Simulation summary

In experiments on FeP (Pnma), a = 5.197, b = 3.099, c = 5.794 Å (orthorhombic MnP-type, 300 K, Pnma setting, diffraction, on the paper's own axes) and the density is 6.07 g/cm³ (orthorhombic). Calculations on MnP-type iron monophosphide [Pnma] with PBEsol yield a lattice constant a of 5.104 angstrom, a b lattice parameter of 3.008 angstrom, a unit-cell edge length c of 5.716 angstrom, a density of 6.572 g/cm^3 and a ⟨dNN⟩ of 2.208 angstrom. With PBE+U, we obtain for CuO₄VZn [P4₁22] a lattice constant a of 5.988 angstrom and a unit-cell edge length c of 8.532 angstrom. With PBEsol, we obtain for SnSi7 [Pm] (-1% biaxial strain in the (001) plane) a lattice constant a of 6.417 angstrom, a b lattice parameter of 3.877 angstrom, a unit-cell edge length c of 6.843 angstrom, a density of 3.075 g/cm^3, a ⟨dNN⟩ of 2.363 angstrom and a minimum first-shell coordination distance d_min of Si of 2.308 angstrom. In experiments on unstrained Hf0.5Ti0.5O2 (Pbcn), the density is 7.21 g/cm³. With PBE, we obtain for ordered Hf₀.₅Ti₀.₅O₂ [Pc] (+0.5% axial strain in the [100] direction) a lattice constant a of 5.001 angstrom, a b lattice parameter of 4.976 angstrom, a unit-cell edge length c of 5.362 angstrom, a density of 7.277 g/cm^3, a ⟨dNN⟩ of 1.926 angstrom and a minimum first-shell coordination distance d_min of O of 1.846 angstrom. As measured, unstrained La2O3 (P-3m1) has a = 3.938, c = 6.136 Å (298 K) and a density of 6.5 g/cm³. Calculations on hexagonal lanthanum oxide (-2% axial strain in the [11̄00] direction) with PBE yield a lattice constant a of 3.895 angstrom, a unit-cell edge length c of 6.218 angstrom, a density of 6.513 g/cm^3, a ⟨dNN⟩ of 2.422 angstrom, a minimum first-shell coordination distance d_min of O of 2.364 angstrom and a d_max from O to its first coordination shell of 2.786 angstrom. Calculations on C₂Li₃NaO₆ [C2/m] with PBE yield a lattice constant a of 9.677 angstrom, a b lattice parameter of 4.892 angstrom, a unit-cell edge length c of 5.850 angstrom, a density of 1.965 g/cm^3, a ⟨dNN⟩ of 1.557 angstrom and a cell angle beta (conventional cell) of 91.25 deg. Calculations on AlBN2 [P3m1] (-0.8% biaxial strain in the (0001) plane) with PBEsol yield a lattice constant a of 2.828 angstrom, a unit-cell edge length c of 4.683 angstrom, a density of 3.369 g/cm^3, a ⟨dNN⟩ of 1.637 angstrom, a minimum first-shell coordination distance d_min of Al of 1.795 angstrom and a d_max from Al to its first coordination shell of 1.891 angstrom. Measurements on unstrained Sr2N (R-3m) find a density of 3.547 g/cm³ (X-ray). Measurements on unstrained Sr2N (anti-CdCl2 type, R-3m) find a = 3.857, c = 20.696 Å (neutron powder diffraction). With PBEsol, we obtain for Sr₂N (strontium subnitride) [R3̄m] (+2.4% axial strain in the [0001] direction) a lattice constant a of 3.787 angstrom, a unit-cell edge length c of 21.17 angstrom, a density of 3.585 g/cm^3, a ⟨dNN⟩ of 2.579 angstrom, a minimum first-shell coordination distance d_min of Sr of 2.579 angstrom and a d_max from Sr to its first coordination shell of 2.579 angstrom.